Calculated properties

According to PBE0, AlSSi (space group R-3m) (pressure: 4 GPa) has a calculated direct gap Eg,dir of 3.162 eV. At the LMBJ level, AsF3 (space group Pna21) (pressure: 3 GPa) shows a calculated direct gap Eg,dir of 6.909 eV. At the hybrid DFT (HSE06) level, O2TeY2 (space group I4/mmm) (pressure: 10 GPa) shows a calculated direct gap Eg,dir of 3.239 eV. At the SCAN0 level, Br6CaLaNa (space group P3) ((11-20)-plane biaxial strain: -1.5%) shows a calculated direct gap Eg,dir of 5.997 eV. According to r2SCANh, zincblende InN ((001)-plane biaxial strain: -2.4%) has a calculated direct gap Eg,dir of 0.406 eV. Experimentally, unstrained InN (zincblende, F-43m) has a band gap of 0.61 eV (direct). At the r2SCAN+rVV10 level, CdO8Sn2Zn3 (space group R-3m) shows a calculated direct gap Eg,dir of 0.895 eV. According to vdW-DF-C09, InGaN2 (space group P3m1) (at 1.5 GPa) has a calculated direct gap Eg,dir of 0.276 eV. Experimentally, In0.5Ga0.5N (alloy, wurtzite, P63mc) has a band gap of 1.75 eV (film, 295 K, optical absorption). According to hybrid DFT (HSE06), GaN3ScY (space group P3m1) (+1% uniaxial strain parallel to [1-100]) has a calculated direct gap Eg,dir of 2.889 eV.